Calculated properties

hexagonal Zr3Si3N8 (P-6, no. 174) | PET-OMAD-S+D3(BJ) (machine-learned potential) | elastic constant C44 13.12 GPa | Poisson's ratio νH in the Hill approximation 0.386
Zn2Ge2AsP3 (C2) | WC | computed E_gap 1.0 eV
BaCdAsF (P4/nmm), +2% uniaxial strain along [001] | MACE-MPA-0 (machine-learned potential) | atomic volume 25 Å3/atom
trigonal indium gallium aluminum arsenide InGa4AlAs6 (P3m1, no. 156), [0001] axis strained uniaxially by -1.5% | PBEsol | mean lateral strain ε_lat 0.290 %
rhombohedral MoTiCSi (R3m, no. 160) | r2SCAN | atomic volume 13 Å3/atom
trigonal GeSi3 (P3m1, no. 156) | PBEsol0 | computed Eg^dir 2.151 eV
rhombohedral calcium ruthenium titanium oxide CaRu2TiO6 (R32, no. 155) | MACE-MPA-0 (machine-learned potential) (remark: without LO-TO splitting) | highest optical phonon frequency at Γ 596 cm-1
orthorhombic zirconium titanium silicide ZrTiSi4 (F222, no. 22), -1.6% (010) biaxial strain | r2SCAN | atomic volume 15 Å3/atom
HfPt2Se6 (P-3m1), +1% uniaxial strain along [1-100] | PBE+D3(BJ) | atomic volume 22 Å3/atom
orthorhombic intermetallic CoNiCu2 (Pmm2, no. 25), ε = +1.5% along [001], all other strain components zero | PBE | net spin moment 0.5 μB/atom
FeCo2NiB4 (Pm), -1% uniaxial strain along [010] | PET-OMat-S (machine-learned potential) | strain energy 0.525 meV atom⁻¹ | σ_uniaxial (tensile > 0) -2.211 GPa
HfGe (F-43m) | r2SCAN | computed E_gap 0.4 eV [observed: HfGe (Pnma): band gap 0 eV (metallic, no gap)]
orthorhombic intermetallic MnAuCoNi5 (Pmmm, no. 47) | PBEsol | E_f 0.0 eV/atom
tetragonal magnesium mercury sulfide MgHgS2 (P-4m2, no. 115) | PBEsol (remark: without LO-TO splitting) | highest optical phonon frequency at Γ 347 cm-1
cubic Cu2O (cuprous oxide) (Pn-3m, no. 224), under biaxial strain of +2.4% in the (001) plane, other dimensions fixed | MACE-MPA-0 (machine-learned potential) | min. optical phonon freq. at Γ (imag. as negative) 55.69 cm-1
Fe5CoNi4 (C2/m) | PET-OMat-S (machine-learned potential) | min. optical phonon freq. at Γ (imag. as negative) 99.72 cm-1
Fe3CoPt2 (P3m1) | PBEsol | E_f 0.1 eV/atom
trigonal ZnCoOS (P3m1, no. 156), under biaxial strain of +2.4% in the (0001) plane, other dimensions fixed | MACE-MPA-0 (machine-learned potential) | strain energy 10.07 meV atom⁻¹ | half-trace of the in-plane stress tensor (compression negative) 3.988 GPa
WTiO4 (Cmmm) | PBEsol | average DOS within approximately ±0.2 eV of the Fermi level 0.584 states/eV per atom | Hill shear modulus 112.5 GPa | modulus of elasticity (Hill average) 294.3 GPa
trigonal Zn2Cd2S3Se (P3m1, no. 156), -1.5% (0001) biaxial strain | Stillinger-Weber (force field) | atomic volume 23 Å3/atom
HfSSe, nanosheet | PBEsol | electron affinity (EA) 5.0 eV
Zr3Se2S4 (P-1) | optB88-vdW | computed Eg^dir 1.164 eV
SnGe (F-43m), at 4 GPa | PBEsol (remark: without LO-TO splitting) | highest optical phonon frequency at Γ 248 cm-1
orthorhombic niobium tungsten silicide NbWSi4 (Amm2, no. 38), +1.2% (010) biaxial strain | r2SCAN | average DOS within approximately ±0.2 eV of the Fermi level 0.534 states/eV per atom | half-trace of the in-plane stress tensor (compression negative) 4.002 GPa
monoclinic barium nickel arsenide BaNi2As2 (C2/m, no. 12) | PBE | atomic volume 21 Å3/atom
CdHgS2 (P-4m2), -0.75% biaxial strain in the (001) plane | Stillinger-Weber (force field) (remark: without LO-TO splitting) | highest optical phonon frequency at Γ 369 cm-1
AlN (Fm-3m), -1.5% biaxial strain in the (110) plane | CHGNet 0.3.0 (machine-learned potential) | min. optical phonon freq. at Γ (imag. as negative) 317.7 cm-1
hexagonal intermetallic AgCo (P-6m2, no. 187) | PBEsol | E_f 0.5 eV/atom
B2 TiCu (Pm-3m), started as P4/mmm | r2SCAN | average band velocity magnitude at EF 3.758 10⁵ m/s | largest single-site spin moment (m_max) 0.724 μB
cubic perovskite lanthanum gallate | HSE06@PBE | computed E_gap 5.0 eV [observed: LaGaO3 (Pnma): band gap 4.4 eV]
AlTi4N3 MAX phase | PBEsol | atomic volume 11 Å3/atom [observed: volume 11.33 Å³/atom (diffraction)]
tetragonal MgO (magnesium oxide) (P42/mnm, no. 136), fixed ZnO cell | r2SCAN | mean nearest-neighbour (NN) spacing 1.950 Å | average nearest-neighbor distance at the 4-coordinate Mg site 1.972 Å